r²SCAN with independent particles and HSE06's gap, where absorption reaches 1 per μm predicts that alpha-BeO (based on the r2SCAN crystal structure) has a calculated optical gap of 9.60 eV. In experiments on it, the band gap is 10.6 eV.
G0W0 and the Wannier-Mott model, for the lowest exciton, which may be dark or indirect predicts that Ga4SnSe7 (Pc) (structure relaxed with r2SCAN+rVV10) (remark: estimated for the indirect exciton, with the direct one at 3.01 eV, and with the binding by the Wannier–Mott model) has a calculated optical gap of 2.94 eV. In experiments on it, the band gap is 2.55 eV.
r²SCAN+rVV10 with independent particles and HSE06's gap, where absorption reaches 1 per μm predicts that Pd3P2S8 (P-3m1) (structure relaxed with r2SCAN+rVV10) (remark: by direct transitions alone, 0.20 eV above the indirect gap) has a calculated optical gap of 2.80 eV. Experimentally, it has a band gap of 2.12 eV.
G0W0 and the Bethe-Salpeter equation, for the lowest exciton, which may be dark or indirect predicts that Ba5Nb4O15 (P-3m1) (based on the r2SCAN crystal structure) has a calculated optical gap of 3.87 eV. In the lab, it shows a band gap of 3.8 eV.
r²SCAN with independent particles and HSE06's gap, where absorption reaches 1 per μm gives pyrite-type OsS2 (Pa-3) (on the r2SCAN structure) (remark: by direct transitions alone, 0.84 eV above the indirect gap) a calculated optical gap of 1.61 eV. Measurements on it find an optical gap of 2.0 eV (pyrite, polycrystal).
G0W0 and the Bethe-Salpeter equation, for the lowest exciton, which may be dark or indirect gives Bi7O5F11 (C2) (on the r2SCAN structure) a calculated optical gap of 5.35 eV. Experimentally, it has a band gap of 4.05 eV (UV-vis diffuse reflectance).
r²SCAN+rVV10 with independent particles and HSE06's gap, where absorption reaches 1 per μm predicts that ZnB12O14(OH)10 (P2_1/c) (structure relaxed with r2SCAN+rVV10) has a calculated optical gap of 8.80 eV.
G0W0 and the Bethe-Salpeter equation, for the lowest exciton, which may be dark or indirect predicts that eulytine-type Bi4Ge3O12 (based on the r2SCAN crystal structure) has a calculated optical gap of 5.02 eV. Measurements on it find a band gap of 4.1 eV (eulytite, 298 K, approximate).
G0W0 and the Wannier-Mott model, for the lowest exciton, which may be dark or indirect predicts that orthorhombic PdSe2 (Pbca) (on the r2SCAN structure) (remark: estimated for the indirect exciton, with the direct one at 1.33 eV, and with the binding by the Wannier–Mott model) has a calculated optical gap of 0.79 eV. In the lab, it shows a band gap of 0.5 eV (layered pentagonal, optical transmission and reflection).
G0W0 and the Bethe-Salpeter equation, for the lowest exciton, which may be dark or indirect gives Bi3(TeO6)(BO3) (P6_3) (based on the r2SCAN crystal structure) (remark: estimated for the indirect exciton, with the direct one at 4.39 eV) a calculated optical gap of 4.25 eV.
r²SCAN with independent particles and HSE06's gap, where absorption reaches 1 per μm predicts that Cd12Ge17B8O58 (P-4) (based on the r2SCAN crystal structure) (remark: by direct transitions alone, 0.76 eV above the indirect gap) has a calculated optical gap of 4.55 eV. As measured, Cd12Ge17B8O58 (phase not stated) has a band gap of 4.27 eV (powder).
r²SCAN with independent particles and HSE06's gap, where absorption reaches 1 per μm gives β-CdTeO3 (Pnma) (on the r2SCAN structure) (remark: by direct transitions alone, 0.18 eV above the indirect gap) a calculated optical gap of 4.02 eV. Experiment gives CdTeO3 (phase not stated) a band gap of 3.9 eV (direct).
r²SCAN with independent particles and HSE06's gap, where absorption reaches 1 per μm gives Pb2MnO4 (P-42_1c) (based on the r2SCAN crystal structure) (remark: by direct transitions alone, 0.44 eV above the indirect gap) a calculated optical gap of 2.85 eV.
G0W0 and the Wannier-Mott model, for the lowest exciton, which may be dark or indirect predicts that monoclinic GeP (C2/m) (on the r2SCAN+rVV10 structure) (remark: estimated for the indirect exciton, with the direct one at 1.39 eV, and with the binding by the Wannier–Mott model) has a calculated optical gap of 1.19 eV. Measurements on it find a band gap of 0.9 eV.
r²SCAN with independent particles and HSE06's gap, where absorption reaches 1 per μm predicts that KCu3S2 (C2/m) (on the r2SCAN structure) (remark: by direct transitions alone, 0.17 eV above the indirect gap) has a calculated optical gap of 1.70 eV. Experimentally, it has a band gap of 1.46 eV (powder, UV-vis absorption).
r²SCAN with independent particles and HSE06's gap, where absorption reaches 1 per μm predicts that alpha-CuSCN (based on the r2SCAN crystal structure) (remark: by direct transitions alone, 0.25 eV above the indirect gap) has a calculated optical gap of 3.92 eV. As measured, CuSCN (phase not stated) has a band gap of 3.5 eV.